DFT results

tetragonal CsRb2CoO4 [#119] by SCAN+rVV10 => hole mass (harmonic mean over directions) 2.272 m_e, largest spin moment on one atom 1.994 μB
monoclinic Li2CrBr4 [#12] by PBEsol => volume 22.6 Å³/atom
orthorhombic Sr2CdSb2 [#36] by WC => formation energy -0.91 eV/atom
MnAuAg [I4mm] by PBEsol+DMFT => theoretical band gap 0.00 eV
tetragonal CuSnOS [#129], fixed CuGeOS cell by rev-vdW-DF2 => density of states within about 0.2 eV of the Fermi level 0.412 states/eV per atom
TaRh5 [Cmmm], +0.5% biaxial strain in the (010) plane by r²SCAN => longest distance from Rh to its first shell of neighbours 2.783 Å, strain normal to the (010) plane -0.473 %
L12 TiAl3 [#221], uniaxially strained by -1% along [110] by HSE06 => density of states within about 0.2 eV of the Fermi level 0.452 states/eV per atom, mean Fermi velocity 6.376 10⁵ m/s, energy relative to the unstrained cell 0.682 meV/atom, uniaxial stress, positive in tension -1.919 GPa
rhombohedral LaCuO3 by vdW-DF-cx => density of states within about 0.2 eV of the Fermi level 0.281 states/eV per atom
Ag2MnSO6 [R3] by SevenNet-0+D3(BJ) (machine-learned potential) => bulk modulus 114 GPa
rhombohedral KLaIn2Cl6 [#146] by HSE06 => theoretical smallest direct gap 4.733 eV, hole mass (harmonic mean over directions) 2.711 m_e
tetragonal ScPd6Sb [#123], +2.4% (100) biaxial strain, out-of-plane dimension fixed by r²SCAN (remark: doubtful) => energy relative to the unstrained cell 19.54 meV/atom
AgAlSe2 [P-4m2] by HSE06 => theoretical smallest direct gap 1.829 eV, median energy of the optical transitions 6.655 eV; vs measured: AgAlSe2 (I-42d): band gap 2.55 eV
MgPb3Se3Te [Pmm2] by SCAN => formation energy -0.66 eV/atom
VCuSn2 [P4/mmm] by optB88-vdW (remark: not the ground state; doubtful) => elastic constant C13 85.62 GPa, elastic constant C33 153.8 GPa, elastic constant C44 19.17 GPa, Poisson's ratio (Hill average) 0.402, longitudinal speed of sound in a polycrystal 3.978 km/s, transverse speed of sound in a polycrystal 1.610 km/s
rhombohedral AlBAs2 [#160] by PET-MAD-S 1.6 (machine-learned potential) => elastic constant C44 54.41 GPa, Poisson's ratio (Hill average) 0.228, Vickers hardness (empirical estimate) 9.209 GPa, longitudinal speed of sound in a polycrystal 6.360 km/s, transverse speed of sound in a polycrystal 3.773 km/s, elastic Debye temperature 473.1 K
orthorhombic Ag2GeS2Te [#36] by LDA => mean electron effective mass 0.06 m_e